Calculated properties

At the r²SCAN level, NbMo3 [Fm-3m] shows a volume of 16 Å³/atom.
According to r²SCAN, orthorhombic Ni3Co2Tb [#65] has a volume of 14 Å³/atom.
In the lab, PtIn2 (Fm-3m) shows a volume of 21.48 Å³/atom (diffraction). At the r²SCAN level, PtIn2 [Fm-3m] (no spin) shows a volume of 22 Å³/atom.
According to r²SCAN+U+rVV10, Ba<sub>3</sub>Ni<sub>6</sub>V<sub>2</sub>O<sub>8</sub>(AsO<sub>4</sub>)<sub>4</sub> [No. 1] has a volume of 13 Å³/atom.